Calculated properties

HSE06 predicts that strontium yttrium tantalate in P21/c has a calculated direct band gap of 5.53 eV. In experiments on it, the optical gap is 4.7 eV (at room temperature, from the onset of optical absorption).
r2SCAN predicts that the (101) surface of ScRhAl5 in P4/mmm has a WF of 3.8 eV.
r2SCAN gives the (10-12) surface of SrLa4Si3O13 in P63 a surface energy of 1.1 J/m².
r2SCAN predicts that NbZn5 in P4/mmm has a formation energy of -0.1 eV atom⁻¹.